With DFT-r2SCAN, we obtain for a disordered solid solution of (MoxCo1−x)2B (x = 0.25) [No. 140] a formation energy per atom of -0.1 eV atom⁻¹. With DFT-r2SCAN, we obtain for Bi2O(SO4)2 [No. 2] a formation energy per atom of -1.5 eV atom⁻¹. Calculations on LaInO [P4/nmm] with DFT-r2SCAN yield a formation energy per atom of -2.3 eV atom⁻¹. Calculations on a disordered solid solution of Zr2Co0.75Ir0.25 [No. 140] with DFT-r2SCAN yield a formation energy per atom of -0.3 eV atom⁻¹. Calculations on a disordered solid solution of BxAl1−xN (x = 0.946) [No. 194] with r2SCAN+rVV10 (remark: The cell didn't keep the structure that is given, since its atoms moved up to 1.0 Å from their sites, so its values are those of a distorted form) yield a formation energy per atom of -1.4 eV atom⁻¹. With DFT-r2SCAN, we obtain for Ca2FeReO6 [P21/c] a formation energy per atom of -2.4 eV atom⁻¹. Calculations on a random alloy of Ga0.625Fe0.375As [F-43m] with DFT-r2SCAN yield a formation energy per atom of -0.2 eV atom⁻¹. Calculations on Ta5NbC6 [No. 12] with DFT-r2SCAN yield a formation energy per atom of -0.7 eV atom⁻¹. With r2SCAN+U, we obtain for a disordered solid solution of YxCa1−xTiO3 (x = 0.75) [No. 62] a formation energy per atom of -3.6 eV atom⁻¹. With r2SCAN+U, we obtain for 6H-A phase of Ba3NiSb2O9 a formation energy per atom of -2.3 eV atom⁻¹. With r2SCAN+U, we obtain for a random alloy of Ni1.25Mg0.75V2O7 [P21/c] a formation energy per atom of -2.3 eV atom⁻¹. Calculations on a disordered solid solution of HfxMo1−xS2 (x = 0.952) [No. 164] with r2SCAN+rVV10 yield a formation energy per atom of -1.7 eV atom⁻¹. Calculations on Rh2Ge [No. 62] with DFT-r2SCAN yield a formation energy per atom of -0.5 eV atom⁻¹. With DFT-r2SCAN, we obtain for AlTaO4 [Pbcn] a formation energy per atom of -3.2 eV atom⁻¹. Calculations on a random alloy of LaCu0.375Al0.625O3 [R-3c] with DFT-r2SCAN yield a formation energy per atom of -3.1 eV atom⁻¹. Calculations on a disordered solid solution of Ti3Te2Se2 [No. 12] with r2SCAN+rVV10 yield a formation energy per atom of -1.1 eV atom⁻¹. With r2SCAN+rVV10, we obtain for TlAgICl [No. 156] a formation energy per atom of -0.7 eV atom⁻¹. With r2SCAN+rVV10, we obtain for AgInTeSe [No. 24] a formation energy per atom of -0.4 eV atom⁻¹. Calculations on a random alloy of Mn0.733Ga0.267Ni [Pm-3m] with DFT-r2SCAN (remark: The cell didn't keep the structure that is given, since it was strained by 5%, so its values are those of a distorted form) yield a formation energy per atom of -0.3 eV atom⁻¹. Calculations on Sr2N [R-3m] with r2SCAN+rVV10 yield a formation energy per atom of -0.7 eV atom⁻¹. Calculations on CoNb4S8 [No. 194] with DFT-r2SCAN yield a formation energy per atom of -1.2 eV atom⁻¹. Calculations on Ba5SrO6 [No. 12] with DFT-r2SCAN yield a formation energy per atom of -2.8 eV atom⁻¹. With DFT-r2SCAN, we obtain for a disordered solid solution of Fe(Sn1−xZrx)2 (x = 0.75) [No. 140] (remark: The cell didn't keep the structure that is given, since it was strained by 8%, so its values are those of a distorted form) a formation energy per atom of -0.1 eV atom⁻¹. With r2SCAN+rVV10, we obtain for LiSbAt4 [No. 12] a formation energy per atom of -0.5 eV atom⁻¹. With DFT-r2SCAN, we obtain for ordered Hf0.2Zr0.8N [No. 87] a formation energy per atom of -1.9 eV atom⁻¹. Calculations on Cd2SnSiP4 [No. 82] with DFT-r2SCAN yield a formation energy per atom of -0.2 eV atom⁻¹. Measurements on BaAl2O4 (hexagonal, P63) find a formation enthalpy of -2324.2 kJ/mol (298 K). Calculations on hexagonal BaAl2O4 [P63] with DFT-r2SCAN yield a formation energy per atom of -3.3 eV atom⁻¹. With r2SCAN+U, we obtain for a disordered solid solution of NixCu1−xWO4 (x = 0.75) [No. 13] a formation energy per atom of -1.9 eV atom⁻¹. As measured, PdSn4 (Ccce) has a formation enthalpy of -135 kJ/mol. Calculations on PdSn4 [No. 68] with DFT-r2SCAN yield a formation energy per atom of -0.1 eV atom⁻¹. With DFT-r2SCAN, we obtain for a disordered solid solution of BexZn1−xSiN2 (x = 0.875) [No. 33] a formation energy per atom of -1.3 eV atom⁻¹. With DFT-r2SCAN, we obtain for a disordered solid solution of MoxCr1−xSi2 (x = 0.238) [No. 180] a formation energy per atom of -0.3 eV atom⁻¹. With r2SCAN+rVV10, we obtain for ZnB2C8N8 (zinc tetracyanoborate) [No. 164] a formation energy per atom of 0.2 eV atom⁻¹.